DFT results

Calculations on cubic double perovskite Ba2BiTaO6 with GGA-PBEsol yield a formation enthalpy of -2.59 eV/atom.
Calculations on CuPt-ordered GaP0.5As0.5 with GGA-PBE yield an elastic stiffness c33 of 145.7 GPa, an elastic stiffness c44 of 40.63 GPa, a Poisson's ratio (Hill) of 0.226, a calculated Vickers hardness (empirical relation) of 6.898 GPa, a longitudinal sound speed in the polycrystalline material of 5.311 km s⁻¹ and a S-wave velocity of the polycrystalline material of 3.158 km s⁻¹.
With DFT-LDA, we obtain for MgCdSSe in R3m a computed min. direct gap of 1.058 eV.
Calculations on hexagonal Zn4Ga2O7 in No. 194 with SevenNet-l3i5 (machine-learned potential) yield a mean atomic volume of 11.7 Å^3/atom.
In the lab, NbSi2 (P6422) shows a volume of 14.60 Å³/atom (diffraction). With GGA-PBEsol, we obtain for C40 NbSi2 in No. 181 a mean atomic volume of 14.4 Å^3/atom.
With GGA-PBE, we obtain for CaMgGeSe3 in P-6 a mass per unit volume of 3.992 g/cc, a nearest-neighbor distance averaged over all atoms of 2.701 Å, a length of lattice vector a of 6.957 Å, a cell length c of 3.712 Å and a Mg-site bond length averaged over the 6 nearest neighbours of 2.780 Å.
Calculations on tetragonal Pb6SnSe7 in No. 139 (+2% uniaxial strain along [001]) with GFN1-xTB (tight binding) yield a mean atomic volume of 25.9 Å^3/atom.
With GGA-PBE, we obtain for Ta5Cr3Al2C6 in P3m1 a length of lattice vector a of 3.083 Å, a cell length c of 23.29 Å, a mass per unit volume of 10.28 g/cc, a nearest-neighbor distance averaged over all atoms of 2.225 Å, a smallest first-neighbour distance of chromium of 2.089 Å and a d_max from Cr to its first coordination shell of 2.132 Å.
With GGA-PBEsol, we obtain for orthorhombic NbWO4 in No. 65 a length of lattice vector a of 6.988 Å, a unit cell dimension b of 7.040 Å, a cell length c of 2.764 Å, a mass per unit volume of 8.321 g/cc, a nearest-neighbor distance averaged over all atoms of 1.992 Å and a smallest first-neighbour distance of tungsten of 1.955 Å.
Calculations on PtAl4 in I4/m with GGA-PBE yield a density of electronic states g(E) within roughly 0.2 eV on either side of the Fermi level of 0.377 states/eV per atom.
Calculations on Ti3Ta3Al2C4 in P3m1 (+1% biaxial strain in the (10-10) plane) with GGA-PBE yield a density of electronic states g(E) within roughly 0.4 eV on either side of the Fermi level of 0.325 states/eV per atom, a ΔE vs. the undeformed cell of 2.858 meV per atom and an average in-plane stress (tensile positive) of 3.929 GPa.
With HSE, we obtain for tetragonal WS3 in No. 130 a computed min. direct gap of 1.419 eV.